InLa3O6 in No. 36 by r2SCAN meta-GGA → lattice thermal conductivity along a at 300 K by the Boltzmann equation in r2SCAN 3.00 W/(m K), lattice thermal conductivity along b at 300 K by the Boltzmann equation in r2SCAN 2.64 W/(m K), lattice thermal conductivity along c at 300 K by the Boltzmann equation in r2SCAN 3.87 W/(m K), free path beyond which half of the heat is carried at 300 K by the Boltzmann equation in r2SCAN 43.6 nm, mean lattice thermal conductivity with one isotope of each element at 300 K by the Boltzmann equation in r2SCAN 3.17 W/(m K), share of the heat-carrying phonons' scattering that is by four-phonon collisions at 300 K by the Boltzmann equation in r2SCAN 7.0 %
La4SnTe3 in P2/c by r2SCAN meta-GGA → density 6.29 g/cm³, energy above competing phases 6 meV/atom, cohesive energy 4.89 eV/atom, states at Fermi level 0.49 per eV per atom
sodium bismuthate in No. 62 by r²SCAN+rVV10 → volume 12.8 Å³/atom [experimental value: NaBiO3 (R-3): volume = 14.30 Å³/atom (diffraction)]
Al3Ge in No. 221 by r²SCAN, with independent particles → film's extinction coefficient k at 193 nm 2.41, film's refractive index n at 193 nm 0.15, thickness for an optical density of 3 at 193 nm 50 nm
Co7W in No. 187 by r2SCAN meta-GGA → density 11.17 g/cm³, energy above competing phases 161 meV/atom, cohesive energy 4.97 eV/atom, states at Fermi level 0.96 per eV per atom
GaCo2Li3O6 in No. 12 by r²SCAN+U → formation energy -1.88 eV/atom
Ga2TeSe2 in No. 109 by r²SCAN, harmonic → top of the phonon spectrum by r2SCAN 292 cm⁻¹, lowest phonon among the waves that double the cell (negative if imaginary) by r2SCAN 28 cm⁻¹, ratio of the lowest phonon gap's upper edge to its lower (1 if there is no gap) by r2SCAN 1.04, harmonic heat capacity per volume at 298 K by r2SCAN 1.346 MJ/(m³·K)
Mn3Na2O7 in No. 2 by Boltzmann equation in r²SCAN+U → share of the lattice thermal conductivity that is tunnelling between modes at 300 K by the Boltzmann equation in r2SCAN+U 7.00 %, mean width of the phonons, as a share of their frequency, at 300 K by the Boltzmann equation in r2SCAN+U 1.40 %
GaY2S in No. 63 by HSE06 hybrid DFT → computed band gap 0.00 eV
Hf3SiO8 in No. 215 by HSE06 hybrid DFT → magnetic moment 0.00 μB/atom
GdK3I6 in No. 5 by HSE06, on the structure from r²SCAN+rVV10, of the electrons alone, at long wavelengths → birefringence 0.034, refractive index 1.725
ScPt2In2 in P-3m1 by r2SCAN meta-GGA → formation energy -0.91 eV/atom
TiLi2Cs2O4 in No. 2 by HSE06 hybrid DFT → computed least direct gap 5.70 eV, computed band gap with spin-orbit coupling 5.58 eV
Bi2SeS2 in No. 160, (11-20) surface plane by r²SCAN+rVV10 → surface energy 0.57 J/m2
NaGaGe2O6 in C2/c by harmonic phonons in HSE06 (as a correction to r²SCAN's) → mean phonon frequency by HSE06 392 cm⁻¹, zero-point energy by HSE06 72.9 meV per atom, lowest phonon among the waves that double the cell (negative if imaginary) by HSE06 44 cm⁻¹, top of the phonon spectrum by HSE06 966 cm⁻¹, root-mean-square displacement of O along one axis at 0 K by HSE06 0.0573 Å, mean force constant of O by HSE06 285 N/m
GaO in Imm2 by r2SCAN meta-GGA → lattice thermal conductivity along a at 300 K by the Boltzmann equation in r2SCAN 43.22 W/(m K), lattice thermal conductivity along b at 300 K by the Boltzmann equation in r2SCAN 22.82 W/(m K), lattice thermal conductivity along c at 300 K by the Boltzmann equation in r2SCAN 32.14 W/(m K), free path beyond which half of the heat is carried at 300 K by the Boltzmann equation in r2SCAN 75.7 nm, mean lattice thermal conductivity with one isotope of each element at 300 K by the Boltzmann equation in r2SCAN 33.33 W/(m K), share of the heat-carrying phonons' scattering that is by four-phonon collisions at 300 K by the Boltzmann equation in r2SCAN 9.3 %